## Au3Cu (space group Pm-3m, No. 221)
DFT-r2SCAN results
density: 16.78 g cm⁻³
ΔE vs. competing phases: 16 meV per atom
total DOS at the Fermi energy: 0.25 per eV per atom

## MoReGa5Ge (space group Cmmm)
DFT-r2SCAN results
charge-current spin polarization P_j (majority spin positive): 0.0 %

## Hf2IrH2 (space group I4/mmm)
DFT-r2SCAN results
remark: the magnetic order is undecided
max. atomic moment: 0.34 μB
magnetisation μ_0M: 0.00 T
Fermi-level spin polarization magnitude: 0.0 %
min(E_non-FM) − E_FM: -11.3 meV per magnetic atom

## Ir2SnSe2S (space group Pm, No. 6), element: Sn
a learned potential, harmonic, on a structure that the potential relaxed and DFT didn't results
MLIP-predicted lowest ω_opt(Γ) (< 0 if imaginary): 97 cm-1
maximum phonon frequency at Γ from a machine-learned interatomic potential (no NAC): 351 cm-1
phonon ω_min over cell-doubling q (ML potential, < 0 if imaginary): 59 cm-1
upper limit of the phonon spectrum predicted by an ML potential: 351 cm-1
average phonon frequency from a machine-learning interatomic potential: 196 cm-1
upper-to-lower edge frequency ratio of the lowest phonon band gap (machine-learning potential, 1 if no gap): 1.03

## Sc3Dy2S6 (space group P-31c, No. 163)
r²SCAN, for the best-conducting or the mean polarisation results
remark: above a zero of ε1 at 1.84 eV that is too damped to count
lowest plasmon energy ħω_p (highest-conductivity or averaged polarization): 18.75 eV

## MoLiO3 (space group Imm2, No. 44)
DFT-r2SCAN results
average volume per atom: 10.4 A^3/atom

## Ca2H3Br (space group R-3m, No. 166)
r²SCAN+rVV10 results
average volume per atom: 15.5 A^3/atom

## Au2LuSi2 (space group I4/mmm, No. 139)
DFT-r2SCAN results
average volume per atom: 18.0 A^3/atom

## TlSn2Se2Cl (space group Pmn21)
optB86b-vdW results
heat of formation: -0.67 eV per atom

## Li2Si3B2O10 (space group I-42d, No. 122)
DFT-r2SCAN results
net spin moment: 0.00 μB per atom

## fluorite-type scandium(II) hydride (space group Fm-3m, No. 225)
anisotropic Eliashberg theory in PBEsol results
anisotropic Eliashberg T_c: 0.0 K

## Li5Pt6P6 (space group Im-3m)
DFT-r2SCAN results
net spin moment: 0.00 μB per atom

## Cs3AgSi4 (space group Pmmn), temperature: 300
Boltzmann equation in r²SCAN results
directionally averaged lattice thermal conductivity κ_L at 300 K from the r2SCAN phonon BTE: 0.55 W/(m·K)

## TiGe2F6 (space group C2/m, No. 12)
r²SCAN+D4 results
density: 3.50 g cm⁻³
ΔE vs. competing phases: 205 meV per atom

## Sr2CaMgSn2 (space group P-4m2), temperature: 600, doping: 20
a constant relaxation time in r²SCAN with spin-orbit coupling results
n-type Seebeck coefficient S (CRTA, n = 10²⁰ cm⁻³, T = 600 K): -222 μV K⁻¹
Seebeck coefficient at 600 K and a hole concentration of 10²⁰ cm⁻³ in the constant relaxation time approximation: 186 μV K⁻¹

## elpasolite ScLiK2F6 (space group Fm-3m, No. 225), temperature: 300
DFT-r2SCAN results
phonon thermal conductivity κ_ph in the direction where it is highest, from the Boltzmann equation with r2SCAN at 300 K: 1.88 W/(m·K)
lattice thermal conductivity along the least conductive direction at 300 K (BTE, r2SCAN): 1.88 W/(m·K)
κ_L anisotropy (max/min) at 300 K from the r²SCAN phonon BTE: 1.00
κ_L (avg., isotopically pure, 300 K, r2SCAN-BTE): 1.88 W/(m·K)
⟨Γ/ω⟩ (phonon BTE, r2SCAN, 300 K): 7.8 %
phonon mean free path at 50% cumulative lattice thermal conductivity at 300 K (BTE, r2SCAN): 2.8 nm

## NiSi2P3 (space group Cc, No. 9)
DFT-r2SCAN results
density: 3.35 g cm⁻³
ΔE vs. competing phases: 27 meV per atom
energy of cohesion: 4.32 eV per atom
total DOS at the Fermi energy: 0.39 per eV per atom

## IrTcZr2 (space group Fm-3m, No. 225)
DFT-r2SCAN results
intrinsic resistivity at 300 K: 7.8 micro-ohm cm

## LiNa2F3 (space group C2/m, No. 12)
DFT-PBEsol results
average volume per atom: 11.0 A^3/atom

## Ga3Sb2As (space group Cmc2_1, No. 36)
r²SCAN+rVV10 results
calculated E_g (direct): 0.16 eV

## Pt3Sr6Na20 (space group P-3, No. 147)
DFT-PBEsol results
average volume per atom: 36.9 A^3/atom

## AlTeBr3Cl4 (space group P-3, No. 147)
r²SCAN+D4 results
density: 3.14 g cm⁻³
ΔE vs. competing phases: 21 meV per atom

## ThAg2Tl2Te4 (space group C2/m, No. 12)
r²SCAN+rVV10 results
density: 8.18 g cm⁻³
ΔE vs. competing phases: -15 meV per atom
energy of cohesion: 3.73 eV per atom

## Ru2ThGe2 (space group I4/mmm, No. 139)
DFT-r2SCAN results
average volume per atom: 18.2 A^3/atom

## Sn7Sc2 (space group I-4m2, No. 119)
DFT-r2SCAN results
average volume per atom: 25.1 A^3/atom

## γ-lithium iron dioxide (space group I4_1/amd, No. 141)
a learned potential, Reuss's bound at 300 K, on a structure that the potential relaxed and DFT didn't results
bulk modulus in the Reuss approximation at 300 K computed with a machine-learned force field: 123.4 GPa
measured: LiFeO2 (disordered rock salt, Fm-3m): bulk modulus = 152.8 GPa (300 K, synchrotron powder XRD)

## TiBF (space group Cmcm, No. 63)
r²SCAN+rVV10 results
solar absorptance α_s (flat surface): 54 %
LSPR quality factor −ε′/ε″ (λ = 633 nm): 0.00
optical reflectance for 633 nm light: 48 %
polarised reflectance contrast ΔR at 633 nm: 27 points

## Li2BeSiO4 (lithium beryllium silicate) (space group I-42m, No. 121), temperature: 300, mass of: Be, mass: 40.0
Boltzmann equation in PET-MAD, on a structure that the potential relaxed and DFT didn't, with Be's mass set to 40 results
proportion of lattice thermal conductivity due to intermode tunnelling at 300 K (Boltzmann transport, ML interatomic potential, modified mass for one element): 1 %
four-phonon scattering fraction for heat-carrying phonons at 300 K (BTE, MLIP, one element's mass changed): 4 %
mean free path above which phonons carry half of the heat at 300 K (Boltzmann transport equation, machine-learned potential, altered mass for one element): 52.6 nm

## TiP-type zirconium monophosphide
DFT-PBEsol results
intrinsic (phonon-limited) resistivity along the easy transport direction at 300 K: 21.80 micro-ohm cm
ratio of the largest to the smallest principal resistivity: 1.55
ρ_ph(77 K) from Ziman's resistivity formula: 2.73 micro-ohm cm
temperature coefficient of resistivity (TCR) due to electron-phonon scattering at 300 K: 0.39 % per K
Drude scattering time τ at 300 K: 20.4 fs
ħω_p (PBEsol): 3.12 eV

## Bi2YLi3 (space group P-3m1, No. 164), temperature: 300, doping: 20
a constant relaxation time in r²SCAN with spin-orbit coupling results
n-type Seebeck coefficient S (CRTA, n = 10²⁰ cm⁻³, T = 300 K): -29 μV K⁻¹
Seebeck coefficient at 300 K and a hole concentration of 10²⁰ cm⁻³ in the constant relaxation time approximation: -4 μV K⁻¹

## Cu2LuSi2 (space group I4/mmm, No. 139)
phonons alone in PBEsol, at 300 K results
electron mean free path at 300 K: 19.1 nm

## VCu2KS4 (space group Ama2, No. 40)
DFT-r2SCAN results
average volume per atom: 22.1 A^3/atom